DFT results

formula & symmetry & case & method & remark & result & expt. \\
\hline
BaSrO2 & P-3m1 & - & HSE06 & - & computed bandgap energy 4.04 eV & - \\
tetragonal Ga$_{2}$IrFeLa & I$\bar{4}$m2, #119 & - & MACE-MPA-0 (machine-learned potential) & doubtful: it relaxed to a cell whose proportions differ from the given one's by over 8% & arithmetic mean of the Voigt and Reuss shear moduli 16.23 GPa; aggregate Young's modulus Y (VRH) 45.79 GPa; elastic constant C$_{11}$ 117.5 GPa; elastic constant C$_{12}$ 61.64 GPa; elastic constant C$_{13}$ 74.28 GPa; elastic constant C$_{33}$ 110.5 GPa & - \\
monoclinic TlKGe$_{2}$H$_{6}$ & Pm, #6 & - & r2SCAN+rVV10 & - & computed minimum vertical band gap 2.370 eV & - \\
ZrSe$_{2}$ & - & two-dimensional structure, at the lattice parameters of ZrS$_{2}$ & HSE06 & - & E$_{vac}$ − E$_{CBM}$ 5.02 eV & - \\
delafossite AlCuO$_{2}$ & R$\bar{3}$m, #166 & uniaxial strain ∥ [0001]: +1% & LAK & - & E$_{strain}$ 1.567 meV/atom; uniaxial stress σ (positive in tension) 5.493 GPa & - \\
trigonal CuNiCo & P3m1, #156 & - & EAM (force field) & - & incompressibility 155 GPa & - \\
triclinic C$_{16}$H$_{22}$O$_{8}$ & P$\bar{1}$, #2 & at a pressure of 1 GPa & DD-r2SCANH & - & computed bandgap energy 5.58 eV & - \\
triclinic MoTaTi$_{2}$C$_{3}$ & P1, #1 & - & r2SCAN & - & cell volume per atom 11.8 Å³/atom & - \\
rhombohedral SrIn$_{2}$CaCl$_{6}$ & R3, #146 & - & MS2 & doubtful: it includes the strain energy of another functional's geometry & formation energy -1.85 eV/atom & - \\
SrPd6Bi & Cmmm & - & SevenNet-l3i5 (machine-learned potential) & without LO-TO splitting & highest phonon wavenumber at q = 0 (without LO–TO splitting) 162 cm⁻¹ & - \\
tetragonal Tl$_{3}$SeO$_{4}$F & I4/mcm, #140 & uniaxial strain ∥ [001]: +1.2% & r2SCAN & - & CBM effective mass 0.51 m_0 & - \\
ScTi2As & Cmcm & - & PBEsol & - & formation energy -0.70 eV/atom & - \\
Cs2Rb2KCuSb2 & R-3m & - & MS2 & doubtful: it includes the strain energy of another functional's geometry & formation energy -0.33 eV/atom & - \\
Ni6Ga2Al & C2/m & - & PBEsol & - & cell volume per atom 11.4 Å³/atom & - \\
hexagonal IrSb & P6$_{3}$mc, #186 & - & PBEsol & - & lowest optical phonon frequency at Γ (imaginary shown as negative) 15.34 cm⁻¹ & - \\
rhombohedral NiCo & R$\bar{3}$m, #166 & - & LAK & doubtful: it includes the strain energy of another functional's geometry & relative energy E$_{rel}$ (reference: P4/mmm structure) 39.95 meV/atom & - \\
rhombohedral AlIr$_{4}$Nb$_{2}$Ti & R$\bar{3}$m, #166 & - & PBEsol & without LO-TO splitting & highest phonon wavenumber at q = 0 (without LO–TO splitting) 400 cm⁻¹ & - \\
hexagonal CaBaNH & P6$_{3}$mc, #186 & - & PBEsol+D3 & - & formation energy -0.60 eV/atom & - \\
tetragonal Fe$_{2}$CoMn & P4/mmm, #123 & uniaxial strain ∥ [001]: +1.5% & rSCAN & - & magnetization M 1.97 μB per atom & - \\
tetragonal CdAg$_{8}$ & I4/mmm, #139 & - & PET-MAD-S 1.6 (machine-learned potential) & without LO-TO splitting & highest phonon wavenumber at q = 0 (without LO–TO splitting) 139 cm⁻¹ & - \\
cubic AuPF$_{6}$ & Fm$\bar{3}$m, #225 & - & SevenNet-l3i5 (machine-learned potential) & - & lowest optical phonon frequency at Γ (imaginary shown as negative) -52.84 cm⁻¹ & - \\
InAl4N2As3 & I-4m2 & - & SevenNet-0 (machine-learned potential) & doubtful: it relaxed to a cell whose proportions differ from the given one's by over 8% & formation energy -0.46 eV/atom & - \\
monoclinic C$_{10}$H$_{8}$I$_{2}$N$_{2}$Pt & C2/c, #15 & at a pressure of 1 GPa & r2SCAN+D3(BJ) & doubtful & CBM effective mass 2.59 m_0 & - \\
trigonal Sn$_{3}$HfSSe$_{7}$ & P3m1, #156 & - & r2SCAN+D3(BJ) & - & CBM effective mass 0.49 m_0 & - \\
cubic AlHg$_{7}$ & Fm$\bar{3}$m, #225 & - & r2SCAN & - & cell volume per atom 24.8 Å³/atom & - \\
trigonal VLiNaF$_{6}$ & P312, #149 & - & OFR2 & - & electronic DOS in a window of about ±0.2 eV centered on the Fermi energy 0.849 states/eV per atom; DOS spin polarization near E$_{F}$ 100 %; largest local magnetic moment (spin contribution) 0.986 Bohr magnetons & - \\
rhombohedral Bi$_{3}$S$_{4}$ & R$\bar{3}$m, #166 & - & rVV10 & - & cell volume per atom 27.1 Å³/atom & - \\
dry ice (CO$_{2}$) & - & at a pressure of 2 GPa & r2SCAN+D3(BJ) & doubtful: two programs disagree under rVV10 & hole effective mass (harmonic mean over directions) 3.653 m_0 & - \\
orthorhombic Cr2IrSbO8 & Cmmm & +0.75% uniaxial strain along [001] & PBEsol & - & magnetization M 0.33 μB per atom & - \\
TbFe4Au & F-43m & - & PET-OMat-S (machine-learned potential) & - & arithmetic mean of the Voigt and Reuss shear moduli 57.98 GPa; aggregate Young's modulus Y (VRH) 149.3 GPa; elastic constant C$_{11}$ 185.1 GPa; elastic constant C$_{12}$ 82.79 GPa; elastic constant C$_{44}$ 63.05 GPa; Voigt-Reuss-Hill Poisson ratio ν$_{VRH}$ 0.287 & - \\
monoclinic BiO$_{2}$ & C2/c, #15 & (001) plane strained biaxially by +3% & evGW0@r2SCAN & - & computed minimum vertical band gap 2.230 eV & unstrained BiO2 (C2/c): optical gap = 2.0 eV (at an unstated temperature) \\
rhombohedral Pb$_{4}$SiGe$_{3}$ & R3m, #160 & - & SevenNet-l3i5 (machine-learned potential) & doubtful: it relaxed to a cell whose proportions differ from the given one's by over 8% & arithmetic mean of the Voigt and Reuss shear moduli 5.65 GPa; aggregate Young's modulus Y (VRH) 16.26 GPa; elastic constant C$_{11}$ 51.66 GPa; elastic constant C$_{12}$ 36.47 GPa; elastic constant C$_{13}$ 41.58 GPa; elastic constant C$_{33}$ 68.45 GPa & - \\